Simulation summary

Formula  Space group  Functional  Remark  Volume per atom [Å³/atom]  expt.
Ta4Co3IrGe4  Pm  r²SCAN  -  14.2  -
NbTa$_2$SiC$_4$  No. 156  GGA-PBEsol  -  13.0  -
RuFeK$_2$O$_6$  No. 160  PET-OMat-S (machine-learned potential)  -  14.9  -
orthorhombic lanthanum indium oxide  No. 62  DFT-LDA  -  13.7  volume = 13.97 Å³/atom (295 K, diffraction)
L12-ordered Cu$_3$Ag  -  GGA-PBEsol  -  12.8  -
Ir$_4$Zr$_4$SiGe$_3$  No. 6  r²SCAN  -  16.6  -
ZnGa2Se3Te  C2  PET-OMat-S (machine-learned potential)  -  26.8  -
CoRh$_2$  No. 164  r²SCAN  -  13.0  -
Zn$_2$HgSTeSe  No. 8  Stillinger-Weber (force field)  -  25.2  -
V$_4$GeSiN$_2$  No. 187  r²SCAN  -  11.3  -
AuCu$_2$Mg$_3$Ba$_3$  No. 174  GGA-PBEsol  -  27.6  -
Na9TaV2Te12  P3m1  r²SCAN  -  31.5  -
Ir$_6$Y$_2$B  No. 225  GGA-PBEsol  -  15.1  -
MnS5F  P1  rVV10  doubtful: a label or description may not fit the structure that was computed  20.2  -
GaV$_3$C  No. 63  GGA-PBEsol  -  11.8  -
PdNiBaP$_4$  No. 119  HISS+SOC  -  18.4  -
strontium orthogermanate (Sr$_2$GeO$_4$)  No. 70  rigid-ion Morse (force field)  -  16.6  -
Au5Cu4Ga2  C2/m  GGA-PBEsol  -  14.7  -
Hf$_4$O$_3$N$_2$  No. 12  MACE-MPA-0 (machine-learned potential)  -  12.6  -
AlCoVTi  No. 216  GGA-PBEsol  -  13.3  -
Ru2CuAl3  Cmmm  GGA-PBEsol  -  13.0  -
Pt$_3$PdCo$_4$  No. 8  GGA-PBEsol  -  12.9  -
CoRuZrHf  No. 216  GGA-PBEsol  -  16.1  -
Nb$_3$CN$_2$  No. 189  PET-OMAD-S (machine-learned potential)  -  10.9  -
AuIr$_5$  No. 10  r²SCAN  -  14.8  -
Mg2SnO4  Cmc21  MACE-MPA-0 (machine-learned potential)  -  11.1  -
In$_6$N$_5$As  No. 157  GGA-PBEsol  -  17.1  -
Hg$_2$CuBSeS$_3$  No. 1  PET-MAD-S 1.6+D3(BJ) (machine-learned potential)  -  19.6  -
PtSSe  No. 164  rev-vdW-DF2  -  19.5  -
Ag$_2$Pd$_3$Pt  No. 11  r²SCAN  -  15.7  -
MgPdAg4Au2  Fmmm  EAM (force field)  -  17.1  -
ZrAg$_2$Sr$_2$Se$_2$S$_3$  No. 12  SevenNet-0+D3(BJ) (machine-learned potential)  -  22.9  -